Computed values

r2SCAN meta-GGA predicts that Ni20Zr6P13 (P-6) has a volume of 12.4 Å³/atom. Measurements on it find a volume of 12.54 Å³/atom (diffraction). r2SCAN meta-GGA gives the (111) Be3Ru4Si surface (P4/mmm) a work function of 4.51 eV.